Calculated properties

At the optB86b-vdW level, ordered In0.25Ga0.75As0.25Sb0.75 (Cm) shows a calculated bandgap of 0.00 eV.

At the HSE level, h-boron nitride (P63/mmc) (+1.2% isotropic strain within the (0001) plane) shows a calculated bandgap of 5.44 eV. When unstrained BN (h-BN, P63/mmc) is measured, the band gap is 5.9 eV (approximate).

At the HSE level, NbW3Al4 (Pm) shows a calculated bandgap of 0.00 eV.

At the GGA-PBEsol level, BeO (beryllium oxide) (P42/mnm) (+4.5% [100] uniaxial strain, lateral dimensions fixed) shows a calculated bandgap of 6.73 eV. Experiment gives unstrained BeO (P63mc) a band gap of 10.6 eV.

According to HSE, TiPdAuIn (F-43m) has a calculated bandgap of 0.00 eV.

At the HSE level, ordered Ge0.75Si0.25 (Pmma) (-1.5% isotropic strain within the (010) plane) shows a calculated bandgap of 0.73 eV.

According to SG4, Ba2IrO4 (I4/mmm) (-1% isotropic strain within the (110) plane) has a calculated bandgap of 0.00 eV. In experiments on Ba2IrO4 (I4/mmm), the band gap is 0.11 eV (film, 295 K, optical absorption edge).

At the CAM-B3LYP level, ordered Ga0.6Al0.4Sb (C2) shows a calculated bandgap of 3.48 eV. Experimentally, Ga0.6Al0.4Sb (alloy, F-43m) has a band gap of 1.16 eV (300 K, cast ingot, p-type 8.6e17 to 2.8e18 cm-3, optical).

At the GW (G0W0@r2SCAN) level, Al5P3As2 (Imm2) (at 1 GPa) shows a calculated bandgap of 2.10 eV.

According to HISS, In3ScAl2Sb6 (Pmm2) has a calculated bandgap of 1.34 eV.

At the RS-DDH level, ordered Ga0.25Al0.75As (P3m1) shows a calculated bandgap of 1.85 eV. As measured, Ga0.25Al0.75As (alloy, F-43m) has a band gap of 2.0 eV (300 K, indirect, Schottky barrier photoresponse).

According to r2SCAN+SOC, Zr2WSi2 (P4/mbm) has a calculated bandgap of 0.00 eV.

According to HSE, HgZn2CdTe4 (Pm) has a calculated bandgap of 1.27 eV.

According to PBEsol+DMFT, Cu2MnSiSe4 (I-42m) (in the Cu2CdSiSe4 lattice) has a calculated bandgap of 1.31 eV.

At the DD-r2SCANH level, SrCa5P3At3 (Cm) (at p = 4.5 GPa) shows a calculated bandgap of 2.66 eV.

At the HSE level, PtAg2Cu3 (P2/m) shows a calculated bandgap of 0.00 eV.

At the GGA-PBEsol level, Ge5Si (P-3m1) shows a calculated bandgap of 0.00 eV.

At the TM level, VCo (Pm-3m) shows a calculated bandgap of 0.00 eV.

At the PBE0 level, antifluorite dipotassium oxide (Fm-3m) shows a calculated bandgap of 3.84 eV.

According to HSE, Y2ZnIn (Fm-3m) (+0.5% biaxial strain in the (110) plane) has a calculated bandgap of 0.00 eV.

According to AM05, La2AuAl7 (P-4m2) has a calculated bandgap of 0.00 eV.

According to WC, TiTa2W5 (I4/mmm) has a calculated bandgap of 0.00 eV.

According to optB88-vdW, ordered In0.2Ga0.4Al0.4As (I-4m2) has a calculated bandgap of 0.52 eV.

At the HSE level, InAl2NAs2 (Imm2) shows a calculated bandgap of 0.76 eV.

At the GGA-PBEsol level, MnSi2 (manganese disilicide) (P6422) (in the VSi2 lattice) shows a calculated bandgap of 0.00 eV.

At the r²SCAN level, WSi3C4 (Amm2) (-3% isotropic strain within the (001) plane) shows a calculated bandgap of 0.00 eV.

According to HSE12, ordered ZnS0.2Se0.6Te0.2 (R3m) has a calculated bandgap of 0.00 eV.

At the HSE level, Si2SO3 (C2) shows a calculated bandgap of 6.18 eV.

According to HSE, CdPbBi2 (I-42d) has a calculated bandgap of 0.00 eV.

At the HSE level, Ga2AlPSb2 (P3m1) (in the Ga2AlPAs2 lattice) shows a calculated bandgap of 0.62 eV.

At the OFR2 level, BaCdAu2Ag (F222) shows a calculated bandgap of 0.00 eV.

At the TM level, cubic perovskite barium zirconate shows a calculated bandgap of 3.26 eV. As measured, it has a band gap of 4.76 eV (cubic perovskite, UV-visible transmittance).